Formula & Space group & Case & expt. & Method & Remark & Result \\
\hline
InSnAsO$_6$ & P-31c & - & - & r2SCAN+rVV10 & - & conduction-band density of states effective mass 0.23 m₀; hole DOS mass 17.66 m₀; minimum interband spacing to the next-higher band over near-edge electron states 2.59 eV; smallest principal value of the conduction-band effective mass tensor 0.23 m₀; effective electron mass m$_n$* in the direction of largest mass 0.24 m₀; magnitude of the exchange splitting of the conduction band edge 0.00 eV \\
Sc$_3$O & P-3m1 & - & - & SCAN & - & heat of formation -1.6 eV atom⁻¹ \\
CuP & Pbca & (502)-oriented surface & - & DFT (r2SCAN) & - & surface formation energy 0.8 J/m² \\
Ga$_2$AlGe$_3$As$_3$O$_{18}$ & P312 & (0001)-oriented surface, against: GaN & - & DD-RSH-CAM, as a correction to r2SCAN+rVV10 & - & IP (DD-RSH-CAM) 11.61 eV; E$_{vac}$ − E$_{CBM}$ (DD-RSH-CAM) 6.03 eV \\
Na$_2$Hf$_8$C$_7$O$_2$ & R-3m & - & - & r2SCAN+rVV10 & - & mean atomic volume 13 Å³ per atom \\
Ga5V4O16(PO4)·H2O & P1 & - & - & DFT (r2SCAN) & - & bulk modulus K 13 GPa \\
KYZn$_4$P$_4$ & P-3m1 & - & - & hybrid DFT (HSE06) & - & computed smallest direct gap 1.83 eV \\
orthorhombic lanthanum gallium oxide & Pnma & - & band gap = 4.4 eV & hybrid DFT (HSE06) & - & computed smallest direct gap 5.51 eV; computed band gap including spin-orbit coupling 5.42 eV \\
VBO$_4$ & I-4 & - & - & r2SCAN+U & - & D$_{calc}$ 2.50 g/cc; energy relative to competing phases 17 meV atom⁻¹ \\
ZrPtPb & F-43m & H interstitial defect & - & r2SCAN+rVV10, against HSE06's band edges & - & position of the defect's donor level below E$_{CBM}$ 0.36 eV; acceptor charge transition level referenced to the VBM 0.75 eV; deepest defect transition level, from the nearer of the VBM and CBM 0.36 eV; formation energy of H_i⁺ at the VBM 0.99 eV \\
Zn$_2$GeS$_4$ & I-42m & - & - & DFT (r2SCAN) & - & elastic shear modulus 27 GPa; Young's modulus 69 GPa \\
La$_3$Pt$_4$ & R-3 & without spin polarization & - & DFT (r2SCAN) & - & heat of formation -1.2 eV atom⁻¹ \\
GeO(SeO$_4$) & C2/c & - & - & DFT (r2SCAN) & - & elastic shear modulus 49 GPa; Young's modulus 124 GPa \\
Na$_4$RuIr$_3$Ge$_4$ & P-42m & (001)-oriented surface, slab: large & - & DFT (r2SCAN) & - & r2SCAN-calculated hydrogen adsorption energy ΔE_H -0.19 eV; ΔE_CO* (r2SCAN) -0.35 eV; r2SCAN adsorption energy of H relative to that of CO 0.16 eV \\
Y$_2$WIr$_3$ & R-3m & - & - & DFT (r2SCAN) & - & mean atomic volume 18 Å³ per atom \\
Ag$_4$Ir$_4$O$_{13}$ & F-43m & - & - & DFT (r2SCAN) & the magnetic order is undecided & magnetization M 0.0 μB/atom \\
Ni$_3$CdB$_2$ & C2/m & - & - & DFT (r2SCAN) & - & D$_{calc}$ 8.47 g/cc; energy relative to competing phases 51 meV atom⁻¹; atomization energy per atom 4.75 eV atom⁻¹; electronic density of states at the Fermi level N(E$_F$) 0.37 per eV per atom \\
OsZnSi & Fdd2 & - & - & DFT (r2SCAN) & - & D$_{calc}$ 12.01 g/cc; energy relative to competing phases 106 meV atom⁻¹; atomization energy per atom 4.93 eV atom⁻¹ \\
ilmenite-type calcium tin oxide & - & (01-12)-oriented surface & - & DFT (r2SCAN) & - & surface formation energy 1.1 J/m² \\
Re$_3$CoSi$_4$ & R3 & - & - & DFT (r2SCAN) & - & elastic shear modulus 128 GPa; Young's modulus 329 GPa \\
CsOs$_{12}$Si$_{10}$As$_2$ & P4/mmm & - & - & DFT (r2SCAN) & - & D$_{calc}$ 12.49 g/cc; energy relative to competing phases 72 meV atom⁻¹; atomization energy per atom 6.32 eV atom⁻¹; electronic density of states at the Fermi level N(E$_F$) 0.33 per eV per atom \\
La$_2$HfN$_2$S$_2$ & I4$_1$/acd & - & - & DFT (r2SCAN) & - & heat of formation -2.2 eV atom⁻¹ \\
NaAlGe & P4/nmm & - & - & DFT (r2SCAN) & - & mean surface energy of the equilibrium morphology 0.44 J/m²; percentage of total facet area from the dominant form in the equilibrium morphology 45 %; flatness of the equilibrium crystal shape 2.23; elongation of the equilibrium morphology 1; Wulff shape sphericity Ψ 0.84; formation energy of a 5 nm nanoparticle -0.178 eV atom⁻¹ \\
Ag$_2$ZnBe$_3$Al$_2$Te$_8$ & P-4 & - & - & HSE06 with spin-orbit coupling where it matters, averaged at 300 K, over all directions & - & average effective mass of holes with the HSE06 hybrid functional 0.52 m₀ \\
Cs$_2$SnGeS$_4$ & P-1 & - & - & r2SCAN+rVV10 & - & heat of formation -0.9 eV atom⁻¹ \\
La$_5$Nd$_3$O$_{12}$ & P3m1 & (02-21)-oriented surface & - & DFT (r2SCAN) & - & surface formation energy 0.8 J/m² \\
LiMg$_2$AlV$_4$O$_8$ & I-42d & - & - & r2SCAN+U & - & heat of formation -2.6 eV atom⁻¹ \\
Sr$_{11}$Ta$_3$O$_{18}$ & C2/c & - & - & r2SCANh & - & heat of formation -3.1 eV atom⁻¹ \\
NaTa$_2$N$_3$ & P-3m1 & - & - & DFT (r2SCAN) & - & heat of formation -1.1 eV atom⁻¹ \\
Nb$_3$Ru$_4$Al$_8$ & Fm-3m & - & - & DFT (r2SCAN) & - & mean atomic volume 15 Å³ per atom \\
Zr$_2$IrAu$_3$ & Amm2 & - & - & DFT (r2SCAN) & - & heat of formation -0.7 eV atom⁻¹ \\
Rb$_4$Sr$_2$ZrNbO$_7$N & Pc & - & - & DD-RSH-CAM with spin-orbit coupling & - & computed DD-RSH-CAM minimum direct gap minus fundamental gap 0.00 eV \\